{"compound": "tetragonal AlGa2PAs2", "space_group": "I-4m2, tetragonal", "system": "substitutional zinc on the aluminum site, 1-in-5 replacement", "method": "PET-OMat-S (machine-learned potential)", "substitution energy E_sub [eV]": 0.79}
{"compound": "monoclinic NaCrF4 (sodium chromium fluoride)", "space_group": "P2/m, monoclinic", "method": "HSEsol", "max. atomic spin moment m_s [μB]": 2.380}
{"compound": "rhombohedral Li2Si (lithium silicide)", "space_group": "R-3m, rhombohedral", "method": "MACE-MPA-0 (machine-learned potential)", "formation energy [eV/atom]": -0.22}
{"compound": "orthorhombic SrCu2O3 (strontium copper oxide)", "space_group": "Pmmn, orthorhombic", "system": "(100) slab, thickness t = 4.0 Å", "method": "DFT-r2SCAN", "γ_surf [J/m2]": 1.05}
{"compound": "trigonal Cu2InScO4 (copper indium scandium oxide)", "space_group": "P-3m1, trigonal", "system": "(11-20) slab, thickness t = 5.0 Å", "method": "DFT-PBE", "γ_surf [J/m2]": 0.93}
{"compound": "orthorhombic distrontium cuprate", "space_group": "Immm, orthorhombic", "method": "DFT-PBEsol", "cell volume per atom [A^3/atom]": 14.2, "experiment": "volume = 14.54 Å³/atom (diffraction)"}
{"compound": "monoclinic HfSn3S8 (hafnium tin sulfide)", "space_group": "C2/m, monoclinic", "system": "free-standing 2D crystal, 2-layer slab", "method": "r²SCAN+D3(BJ)", "EA [eV]": 5.74}
{"compound": "epsilon-Fe2N-type ditungsten carbide", "system": "substitutional nitrogen on the carbon site (site 2 of 2), 1-in-9 replacement", "method": "DFT-PBEsol", "mean density of states in a window of roughly ±0.4 eV centred on E_F [states/eV per atom]": 0.559}
{"compound": "Mg2PCl", "space_group": "P-6m2", "system": "(11-20) surface, 11.2 Å film", "method": "DFT-PBEsol", "EA [eV]": 3.47}
{"compound": "WZ aluminum arsenide(10-10)", "system": "thickness t = 10.4 Å", "method": "rSCAN", "EA [eV]": 3.74, "experiment": "AlAs (F-43m): electron affinity = 3.5 eV (300 K)"}
{"compound": "monoclinic SnGeSiN4(010)", "space_group": "P21/m, monoclinic", "system": "thickness t = 7.8 Å", "method": "DFT (LDA)", "⟨d_NN⟩ [angstrom]": 1.769, "separation of the film's two opposite outermost atomic planes [angstrom]": 6.769, "minimum interatomic distance [angstrom]": 1.627}
{"compound": "trigonal Zn4Mg8O11Cl", "space_group": "P3m1, trigonal", "method": "r²SCAN0", "remark": "doubtful", "max. atomic spin moment m_s [μB]": 0.068}
{"compound": "skutterudite Os4LaP12", "system": "substitutional arsenic on the phosphorus site, 1-in-24 replacement", "method": "DFT-PBEsol", "substitution energy E_sub [eV]": 0.58}
{"compound": "TiGa3 intermetallic", "system": "(100)-oriented film, film thickness ~8 Å", "method": "DFT-PBEsol", "workfunction [eV]": 4.44}
{"compound": "orthorhombic titanium trialuminide", "space_group": "Cmmm, orthorhombic", "system": "neutral titanium vacancy, 36 atoms/cell", "method": "DFT-r2SCAN", "mean density of states in a window of roughly ±0.4 eV centred on E_F [states/eV per atom]": 0.476}
{"compound": "orthorhombic TiTaSi4 (titanium tantalum silicide)", "space_group": "F222, orthorhombic", "system": "substitutional germanium on the silicon site (14-fold site), 1-in-24 replacement", "method": "DFT-PBEsol", "mean density of states in a window of roughly ±0.4 eV centred on E_F [states/eV per atom]": 0.278}
{"compound": "trigonal InGa2As3 (indium gallium arsenide)", "space_group": "P3m1, trigonal", "system": "neutral gallium vacancy (site 1 of 4), 36-site supercell, all Δμ = 0 relative to the elemental phases", "method": "DFT-PBE", "remark": "doubtful", "defect formation energy [eV]": 3.26}
{"compound": "trigonal Rh2Co7Ag3 intermetallic", "space_group": "P3m1, trigonal", "system": "substitutional aluminum on the cobalt site (site 7 of 7), x_Al = 14.3%", "method": "DFT-PBE", "mean density of states in a window of roughly ±0.4 eV centred on E_F [states/eV per atom]": 0.936, "spin polarization near E_F [%]": -49.67, "total magnetic moment per cell [μB]": 11.14, "max. atomic spin moment m_s [μB]": 1.853}
{"compound": "cubic LiPtAl2 intermetallic", "space_group": "Fm-3m, cubic", "system": "neutral aluminum antisite on the platinum site, 32 atoms/cell", "method": "optB88-vdW", "mean density of states in a window of roughly ±0.4 eV centred on E_F [states/eV per atom]": 0.198}
{"compound": "PdSe2", "space_group": "Pa-3", "system": "(001) surface, 12.4 Å film", "method": "optB86b-vdW", "remark": "doubtful", "mean density of states in a window of roughly ±0.2 eV centred on E_F [states/eV per atom]": 0.478}
{"compound": "tetragonal Al2RhIrRu2Ti2", "space_group": "I4mm, tetragonal", "method": "PET-MAD-S 1.6 (machine-learned potential)", "Voigt–Reuss–Hill shear modulus [GPa]": 109.1, "E_VRH [GPa]": 274.6, "max. Γ phonon freq. (computed cell) [cm^-1]": 408.9, "alloy formation enthalpy from the P4mm parent compounds TiRuRhAl and TiRuIrAl [meV atom⁻¹]": -1.154, "Hill-averaged Poisson ratio": 0.259, "aggregate compressional wave velocity V_P [km s⁻¹]": 5.924}
{"compound": "orthorhombic ZrTi3Si8 (zirconium titanium silicide)", "space_group": "Amm2, orthorhombic", "system": "neutral zirconium antisite on the titanium site (site 1 of 2), 36-site supercell, all Δμ = 0 relative to the elemental phases", "method": "DFT-r2SCAN", "defect formation energy [eV]": -0.26}
{"compound": "tetragonal TiCoCuAl intermetallic", "space_group": "P4mm, tetragonal", "system": "(110) slab, thickness t = 6.0 Å", "method": "DFT-PBE", "workfunction [eV]": 4.20}
{"compound": "CdSb-type zinc monoantimonide(001)", "system": "thickness t = 12.3 Å", "method": "DFT (LDA)", "γ_surf [J/m2]": 0.45}
{"compound": "WMoS2Se2", "space_group": "Pm", "system": "neutral S vacancy (site 2 of 4), 24-atom cell, from the pure elements", "method": "r²SCAN+D3(BJ)", "defect formation energy [eV]": 3.64}
{"compound": "Fe2CoPd", "space_group": "P4/mmm", "system": "(110) surface, 5.7 Å film", "method": "DFT-PBEsol", "mean density of states in a window of roughly ±0.2 eV centred on E_F [states/eV per atom]": 0.717, "spin polarization near E_F [%]": -57.81, "max. atomic spin moment m_s [μB]": 2.974}
{"compound": "HgGeBr6", "system": "sheet", "method": "PET-OMat-S (machine-learned potential)", "formation energy [eV/atom]": -0.58}
{"compound": "monoclinic GaAlIn2Sc2N6", "space_group": "Pm, monoclinic", "method": "DFT-PBEsol", "remark": "doubtful", "effective mass of electrons [m_e]": 0.44}
{"compound": "tetragonal YAlIn2 intermetallic", "space_group": "P4/mmm, tetragonal", "method": "DFT-PBE", "crystal density [g/cm^3]": 6.169, "⟨d_NN⟩ [angstrom]": 3.188, "Al–neighbour distance averaged over the 12 closest atoms [angstrom]": 3.204, "In–neighbour distance averaged over the 12 closest atoms [angstrom]": 3.204}
{"compound": "monoclinic MgZnO2 (magnesium zinc oxide)", "space_group": "Cm, monoclinic", "system": "(010) slab, thickness t = 4.9 Å", "method": "HSE06@PBE", "theoretical smallest direct gap [eV]": 3.896, "experiment": "MgZnO2 (alloy, P63mc): band gap = 4.5 eV (film)"}
{"compound": "monoclinic cadmium metastannate", "space_group": "C2/m, monoclinic", "system": "substitutional nitrogen on the oxygen site (next to 3 Cd and 1 Sn), x_N = 8.33%", "method": "DFT (LDA)", "total magnetic moment per cell [μB]": 1.053, "max. atomic spin moment m_s [μB]": 0.718}
{"compound": "tetragonal ThCu2Si2 (thorium copper silicide)", "space_group": "P4/nmm, tetragonal", "method": "DFT-PBEsol", "mean density of states in a window of roughly ±0.2 eV centred on E_F [states/eV per atom]": 0.286}